Calculated properties

Task: estimate the WC result for a Sb atom occupying a Ru lattice site in tetragonal Ru2Al3 [No. 139] (1-in-10 replacement) (remark: doubtful: the average over energy may be far from the value at the Fermi level itself, and can even change the other way).
Answer: near-Fermi-level density of states (DOS, window half-width ≈ 0.4 eV) 0.298 states/eV per atom

Task: estimate the WC result for the (001) surface of Nb3Ga2C [P4132] (8.8 Å film).
Answer: work function 3.93 eV

Q: What does PBEsol give for the rock salt InAs(110) surface (4.0 Å thick layer)?
A: The calculated band-gap energy is 0.00 eV.
Experimentally, bulk InAs (F-43m) has a band gap of 0.36 eV.

Q: What does BEEF-vdW give for the monoclinic CoNi2Se4(001) surface [No. 12] (5.3 Å thick layer) (remark: doubtful: it includes the strain energy of another functional's geometry)?
A: The surface energy per unit area is 0.66 J/m².

Task: estimate the PBEsol result for the monoclinic LuHOSe(100) surface [No. 11] (15.2 Å thick layer).
Answer: E_vac − E_VBM 5.12 eV

Q: What does LDA give for orthorhombic Hf2WPt [No. 65]?
A: The near-Fermi-level density of states (DOS, window half-width ≈ 0.4 eV) is 0.661 states/eV per atom.

Q: What does PBEsol give for a neutral Pd vacancy (site 3 of 4) in triclinic Zr3Pd4Sb4 [No. 1] (33-atom host supercell)?
A: The near-Fermi-level density of states (DOS, window half-width ≈ 0.4 eV) is 0.382 states/eV per atom.

Task: estimate the r2SCAN result for the trigonal La3P2S(11-20) surface [No. 164] (10.5 Å thick layer).
Answer: work function 2.67 eV

Task: estimate the r2SCAN result for a Sn atom occupying an As lattice site in monoclinic CsZnAs [No. 12] (1-in-12 replacement).
Answer: unit cell dimension a 14.71 angstrom, lattice parameter b 4.198 angstrom, length of lattice vector c 6.790 angstrom, avg. dopant–NN distance (3 neighbors) 2.658 angstrom and relative change in volume per atom 1.656 %

Task: estimate the HSE06 result for rhombohedral Co3Sn4 [No. 166] (remark: doubtful: it includes the strain energy of another functional's geometry).
Answer: ΔEf 0.26 eV/atom

Q: What does r2SCAN give for orthorhombic AgAuSn2 [No. 58]?
A: The atomic volume is 23.0 A^3/atom.

Q: What does HSE06 give for the tetragonal Cs4RuO4(100) surface [No. 87] (17.0 Å thick layer) (remark: not the ground state)?
A: The average distance from each atom to its closest neighbor is 2.288 angstrom, the slab thickness between the outermost nuclei is 16.70 angstrom and the minimum interatomic distance is 1.851 angstrom.

Q: What does PBEsol give for a neutral Be vacancy (10-fold site) in Be17Hf2 [R-3m] (38-atom cell, Be-rich)?
A: The ΔEf is 1.95 eV.

Task: estimate the LDA result for the (101) surface of CaIr2Zn4 [I4/mmm] (12.3 Å film).
Answer: near-Fermi-level density of states (DOS, window half-width ≈ 0.2 eV) 0.538 states/eV per atom

Q: What does PBEsol+DMFT give for rhombohedral Rh2Pd3 [No. 166]?
A: The calculated band-gap energy is 0.00 eV.

Task: estimate the WC result for NbNi2Al3 [P4/mmm].
Answer: near-Fermi-level density of states (DOS, window half-width ≈ 0.2 eV) 0.403 states/eV per atom, Hill shear modulus 81.01 GPa, VRH Young's modulus 208.6 GPa, stiffness matrix element C11 249.0 GPa, stiffness matrix element C12 109.2 GPa and stiffness matrix element C13 136.6 GPa